PBEsol0 gives TiSn₂S₄Se₂ (P3m1) a calculated max. energy gap near EF of 1.518 eV and a calculated HOMO-LUMO gap of 1.518 eV.

DFT (LDA) gives an As dopant on a Se site (site 3 of 3) in InGa₃Se₃S (P3m1) (substitution level 1/12) (remark: doubtful) a calculated max. energy gap near EF of 0.218 eV.

DFT-PBE gives Cl substituting for O (next to 2 Zr) in Ba2ZrTiO6 (P4mm) (1 in 24) a calculated max. energy gap near EF of 2.524 eV and a calculated HOMO-LUMO gap of 0.000 eV. As measured, undoped Ba2ZrTiO6 (alloy, Pm-3m) has a band gap of 3.3 eV (diffuse reflectance).

B3LYP predicts that a neutral In vacancy in InYAl₂N₄ (P3m1) (32 atoms/cell) (remark: doubtful) has a calculated max. energy gap near EF of 1.371 eV.

LAK gives a neutral C vacancy (site 1 of 2) in 4H-SiC (32 atoms/cell) a calculated max. energy gap near EF of 1.216 eV and a calculated HOMO-LUMO gap of 0.000 eV. Experimentally, undoped SiC (4H, P63mc) has a band gap of 3.26 eV (indirect).

DFT (LDA) gives Cd₃ZnTe₄ (P4̄3m) a calculated max. energy gap near EF of 0.448 eV and a calculated HOMO-LUMO gap of 0.448 eV.

DFT-PBEsol gives Pb substituting for Bi in demicheleite-(Br) (BiSBr) (Pnma) (25% Pb) a calculated max. energy gap near EF of 1.585 eV and a calculated HOMO-LUMO gap of 0.000 eV. Experimentally, undoped BiSBr (SbSI type, Pnma) has a band gap of 1.88 eV.

HSE06@PBE predicts that a P dopant on a Se site (2-fold site) in Ba₃SrH₆N₂Se₁₂ (P6̄) (substitution level 1/12) has a calculated max. energy gap near EF of 0.866 eV, a calculated HOMO-LUMO gap of 0.866 eV, a total magnetic moment per cell of 1 μ_B and a largest atomic spin magnetic moment of 0.315 μ_B.

DFT-PBEsol predicts that a N dopant on an O site in OICl (R3̄) (substitution level 1/12) has a calculated max. energy gap near EF of 0.877 eV and a calculated HOMO-LUMO gap of 0.000 eV.

HSEsol gives YInN2 (Imm2) a calculated max. energy gap near EF of 0.756 eV and a calculated HOMO-LUMO gap of 0.756 eV.

B3LYP gives the neutral F interstitial in rhodochrosite (MnCO₃) (40 atoms/cell) (remark: doubtful) a calculated max. energy gap near EF of 2.945 eV.

HSE03 gives RbThCuS₃ (Cmcm) a calculated max. energy gap near EF of 2.843 eV and a calculated HOMO-LUMO gap of 2.843 eV.

HSE06@PBE predicts that InGaAlN₃ (Cm) has a calculated max. energy gap near EF of 2.024 eV and a calculated HOMO-LUMO gap of 2.024 eV.

PBE+D3(BJ) predicts that Sn₃GeO₈ (Pmmm) has a calculated max. energy gap near EF of 0.474 eV and a calculated HOMO-LUMO gap of 0.474 eV.

LAK gives the neutral H interstitial in SnGe₃O₈ (Cmmm) (24 atoms/cell) a calculated max. energy gap near EF of 1.898 eV and a calculated HOMO-LUMO gap of 0.000 eV.

HSEsol gives WMoTe₄ (P6̄m2) a calculated max. energy gap near EF of 1.171 eV and a calculated HOMO-LUMO gap of 1.171 eV.